Within PET-OMAD-S (machine-learned potential), a 2D sheet of SeTeW (fixed WTeS cell) (remark: without LO-TO splitting) is found to have a highest zone-center phonon frequency of 288 cm⁻¹. Within PET-MAD-S 1.6 (machine-learned potential), lanthanum gallium oxide (LaGaO3) in Imma ((010) plane strained biaxially by -2.4%) is found to have a volume of 11.5 Å³ per atom. In experiments on unstrained LaGaO3 (Pnma), the volume is 11.74 Å³/atom (diffraction). Within PBE0, In4GaAlAs6 in P3m1 is found to have a computed band gap of 1.19 eV. B4C4ScSr in P4/m (under uniaxial strain of -2% in the [110] direction) was studied in DFT (PBE), where its density of states within about 0.2 eV of the Fermi level equals 0.112 states/eV per atom. GaLu3O6 in R3 was studied in PBE0, where its computed band gap equals 6.35 eV. Within DFT (PBEsol), MoTa3 in P2/m (fixed W3Mo cell) is found to have a mean distance to the nearest neighbour of 2.707 Å and a mean distance from the Ta site to its 8 nearest neighbours of 2.731 Å. As2NdPd2 in I4/mmm was studied in revTPSS, where its net magnetic moment equals 0.66 μB per atom. epsilon-titanium(II) hydride in I4/mmm ((110) plane strained biaxially by -1%) was studied in revPBE (remark: without LO-TO splitting), where its highest zone-center phonon frequency equals 1323 cm⁻¹. Within PET-OMat-S (machine-learned potential), ψ-Au3In2 (under uniaxial strain of +0.5% in the [11-20] direction) is found to have a volume of 22.0 Å³ per atom. Within DFT-LDA, Ta4NbC5 in R-3m is found to have a volume of 10.8 Å³ per atom. Within DFT (PBEsol), Ba2CuMoSe6 in I4/m is found to have a volume of 25.2 Å³ per atom. Within DFT (PBEsol), AuCrO2 in R-3m (under 10 GPa) is found to have a volume of 11.2 Å³ per atom. Within DFT (r2SCAN), LaO7ScSi2 in C2 is found to have a volume of 12.8 Å³ per atom. Within DFT (PBEsol), F3Fe2O in Pmn21 (remark: not the ground state; doubtful) is found to have a density of states within about 0.4 eV of the Fermi level of 0.724 states/eV per atom and a spin polarisation near the Fermi level of -86.00 %. Within DFT (PBEsol), CoPtSi2 in Pmc21 (+3.38% [100]/[010] shear strain) is found to have a mean distance to the nearest neighbour of 2.286 Å, a shortest distance from Co to its first shell of neighbours of 2.249 Å and a longest distance from Co to its first shell of neighbours of 2.887 Å. Within DFT (r2SCAN), α-germanium(II) telluride ((0001) plane strained biaxially by -2.4%) is found to have an energy relative to the unstrained cell of 9.713 meV/atom and a mean in-plane stress, positive in tension of -2.318 GPa. Hf3O8Zr in Amm2 ((001) plane strained biaxially by +0.75%) was studied in DFT (PBE), where its longest distance from Hf to its first shell of neighbours equals 2.073 Å and its strain normal to the (001) plane equals -0.292 %. Within r2SCAN+D3(BJ), trigonal Se in P3121 (+1% uniaxial strain along [11-20]) is found to have a lattice constant c of 5.016 Å, a density of 4.836 g/cm³, a mean distance to the nearest neighbour of 2.383 Å, a shortest distance from Se to its first shell of neighbours of 2.383 Å, a longest distance from Se to its first shell of neighbours of 2.383 Å and a mean transverse strain of -0.286 %. Experimentally, unstrained Se (hexagonal (metallic), P3121) has a density of 4.79 g/cm³. Experimentally, unstrained Se (hexagonal, P3121) has a = 4.364, c = 4.959 Å (299 K, X-ray diffraction). cadmium(II) telluride (CdTe) ((110) plane strained biaxially by -1%) was studied in DFT (PBE), where its energy relative to the unstrained cell equals 1.426 meV/atom and its mean in-plane stress, positive in tension equals -0.628 GPa. Within PBE0@PBE, O6Si2Zr in C222 (+1.5% [001]/[100] shear strain) is found to have a computed smallest direct gap of 7.720 eV. Within DFT (PBE), Cu3Mg2O5 in I-4m2 (under 12 GPa) is found to have a volume of 10.0 Å³ per atom. Ba2NbO6Sc in P4/mmm ((001) plane strained biaxially by -1.6%) was studied in TPSS, where its computed band gap equals 0.60 eV. Within PET-OMat-S (machine-learned potential), gallium monoarsenide (GaAs) ((001) plane strained biaxially by -2.4%) is found to have an energy relative to the unstrained cell of 9.360 meV/atom and a mean in-plane stress, positive in tension of -2.671 GPa. t-hafnium(IV) oxide ((001) plane strained biaxially by +1%) was studied in PBE0@PBE, where its computed smallest direct gap equals 7.220 eV. In experiments on unstrained HfO2 (monoclinic, P21/c), the smallest direct gap is 5.61 eV (powder, 300 K, diffuse reflectance). NbO10Ta2V in Pm ((001) plane strained biaxially by -0.8%) was studied in DFT (PBE), where its computed band gap equals 1.41 eV. CoErGa5 in P4/mmm was studied in MACE-MPA-0 (machine-learned potential), where its volume equals 17.2 Å³ per atom. alpha-silver orthovanadate ((001) plane strained biaxially by -1.5%) was studied in DFT (PBEsol), where its lowest optical phonon at the zone centre (negative if imaginary) equals 42.71 cm⁻¹. Ga2NP in P3m1 was studied in PET-MAD-S 1.6 (machine-learned potential), where its shear modulus (Hill average) equals 62.11 GPa, its Young's modulus (Hill average) equals 158.2 GPa, its elastic constant C11 equals 194.9 GPa, its elastic constant C12 equals 72.29 GPa, its elastic constant C13 equals 65.71 GPa and its elastic constant C33 equals 258.1 GPa. In4NP2Sb in Cm was studied in PET-MAD-S 1.6 (machine-learned potential) (remark: without LO-TO splitting), where its highest zone-center phonon frequency equals 494 cm⁻¹. Within rSCAN, Hg2ZnSeTe2 in I-4m2 is found to have a computed band gap of 0.00 eV. Ga8S3Se5 in P3m1 was studied in HSE06@PBE, where its computed band gap equals 1.78 eV. Fe3Ge5HfMn3Si in P2 (+1.6% biaxial strain parallel to (100), zero out-of-plane strain) was studied in DFT (r2SCAN), where its net magnetic moment equals 1.03 μB per atom.